Calculated properties

PET-OMAD-S (machine-learned potential) predicts that tin platinum cobalt oxide (SnPtCo2O4) (No. 12) (+0.8% biaxial strain in the (001) plane) has a volume of 10.9 Å³ per atom.
LDA gives Ge2Sb2Se2Te3 (No. 8) (+4.5% biaxial strain in the (001) plane) a mean in-plane stress, positive in tension of 3.884 GPa.
GGA-PBE predicts that Fe2PtNi intermetallic (No. 47) has a net magnetic moment of 1.62 μB per atom.
PBE+U predicts that MgGd2Pd2 intermetallic (No. 127) has a volume of 23.2 Å³ per atom.
PBE+U gives silver manganese vanadium oxide (Ag2MnV3O8) (No. 159) a formation energy of -1.87 eV per atom.
r²SCAN predicts that In3GaP4 (Pmm2) (-1.5% biaxial strain in the (001) plane) has a calculated smallest direct gap of 1.291 eV. Experimentally, In0.75Ga0.25P (P63mc) has a band gap of 1.6 eV (nanostructure, 10 K, photoluminescence assigned to band-to-band emission).
GGA-PBEsol gives InGa4P5 (R3m) (at 1 GPa) a lattice constant a of 3.889 Å, a lattice constant c of 47.83 Å, a density of 4.362 g/cm³, a mean distance to the nearest neighbour of 2.359 Å, a shortest distance from P to its first shell of neighbours of 2.334 Å and a longest distance from P to its first shell of neighbours of 2.525 Å.
GGA-PBE gives ordered Ga0.5Al0.5Sb (No. 8) a lattice constant a of 14.57 Å, a lattice constant b of 4.396 Å, a lattice constant c of 7.607 Å, a density of 4.710 g/cm³, a mean distance to the nearest neighbour of 2.689 Å and a β of the conventional cell of 100.1 °.
HSE06@PBE gives GeMg2O6Si (No. 146) a calculated smallest direct gap of 6.634 eV.
PET-MAD-S 1.6 (machine-learned potential) predicts that As2B5GaN4 (No. 38) (remark: doubtful: it includes the strain energy of another functional's geometry) has a formation energy of -0.11 eV per atom.
GGA-PBE gives face-centered cubic cobalt an elastic Debye temperature of 512.2 K. Measurements on it find a Debye temperature of 410 K (cubic).
GGA-PBEsol gives Sr2CrReO6 (strontium chromium rhenium oxide) (No. 225) (-1.2% biaxial strain in the (111) plane) (remark: doubtful) a volume of 11.6 Å³ per atom.
revPBE+D3(BJ) gives LaLuO3 (lanthanum lutetium oxide) (No. 167) a calculated band gap of 4.02 eV. Measurements on LaLuO3 (perovskite, Pnma) find an optical gap of 5.6 eV.
LAK gives indium aluminum antimonide (In5Al2Sb7) (No. 160) a calculated smallest direct gap of 0.718 eV.
rVV10 predicts that lead cobalt zinc oxide (Pb2CoZnO4) (No. 123) has a volume of 15.8 Å³ per atom.
mBJ predicts that wolframite-type magnesium tungstate (-3% biaxial strain in the (010) plane) has a calculated band gap of 4.14 eV. In the lab, unstrained MgWO4 (wolframite, P2/c) shows a band gap of 4.06 eV (direct, optical absorption).
r²SCAN predicts that barium lead tin oxide (Ba2PbSnO6) (No. 123) (-1% biaxial strain in the (001) plane) has a strain normal to the (001) plane of 0.589 %.
r²SCAN predicts that ordered Mg0.5Zn0.5O (No. 123) (+3% biaxial strain in the (001) plane, other dimensions held) has a calculated smallest direct gap of 3.172 eV. Experiment gives Mg0.5Zn0.5O (alloy, P63mc) a band gap of 4.5 eV (film).
MACE-MPA-0+D3(BJ) (machine-learned potential) gives AsGa6N5 (No. 157) (-1.2% biaxial strain in the (0001) plane) a volume of 12.8 Å³ per atom.
GGA-PBE predicts that cubic cesium tin bromide (No. 221) (+1% uniaxial strain along [110]) has a calculated smallest direct gap of 0.666 eV.
GGA-PBE gives strontium hafnium titanium oxide (Sr2HfTiO6) (No. 38) (-3% uniaxial strain along [010], other dimensions held) (remark: doubtful) a hole mass (harmonic mean over directions) of 1.488 m_e.
PET-OMat-S (machine-learned potential) gives Pt2NiIn intermetallic (No. 12) a shear modulus (Hill average) of 36.57 GPa, a Young's modulus (Hill average) of 102.1 GPa, a Poisson's ratio (Hill average) of 0.396, a longitudinal speed of sound in a polycrystal of 3.776 km/s, a transverse speed of sound in a polycrystal of 1.566 km/s and an elastic Debye temperature of 210.7 K.
GGA-PBEsol gives LiFeAs (lithium iron arsenide) (No. 129) a net magnetic moment of 0.10 μB per atom.
PET-MAD-S 1.6 (machine-learned potential) gives ordered Sc0.625Al0.375N (No. 156) a bulk modulus of 167 GPa.
GGA-PBEsol gives β-PdZn (No. 123) (+2% uniaxial strain along [100], other dimensions held) a mean distance to the nearest neighbour of 2.643 Å, a shortest distance from Pd to its first shell of neighbours of 2.643 Å and a longest distance from Pd to its first shell of neighbours of 2.923 Å.
r²SCAN gives hafnium niobium oxide (HfNb3O8) (No. 71) (-1.6% biaxial strain in the (001) plane) a lattice constant a of 5.959 Å, a lattice constant b of 6.706 Å, a lattice constant c of 7.011 Å, a density of 6.937 g/cm³, a mean distance to the nearest neighbour of 2.001 Å and a shortest distance from Nb to its first shell of neighbours of 1.960 Å.
PW91 predicts that Sr2Ag5Zn5 intermetallic (No. 183) (remark: doubtful) has a density of states within about 0.4 eV of the Fermi level of 0.478 states/eV per atom.
GGA-PBEsol gives MoAg intermetallic (No. 65) (-1.5% uniaxial strain along [100]) a longest distance from Ag to its first shell of neighbours of 3.302 Å.
GGA-PBE predicts that indium gallium aluminum phosphide (InGa2AlP4) (No. 6) (+2% uniaxial strain along [001], other dimensions held) has a mean distance to the nearest neighbour of 2.416 Å, a shortest distance from Ga to its first shell of neighbours of 2.373 Å and a longest distance from Ga to its first shell of neighbours of 2.453 Å.
rev-vdW-DF2 gives MnPS3 (manganese phosphorus trisulfide) (No. 12) a largest spin moment on one atom of 4.156 μB. As measured, it has an ordered moment of 4.43 μB (for Mn, by neutron diffraction).
GGA-PBEsol gives CuAl5 intermetallic (No. 59) (at 1.5 GPa) a density of states within about 0.4 eV of the Fermi level of 0.390 states/eV per atom.
PBE+D3(BJ) predicts that MoSeTe (No. 160) has a mean electron effective mass of 0.54 electron masses.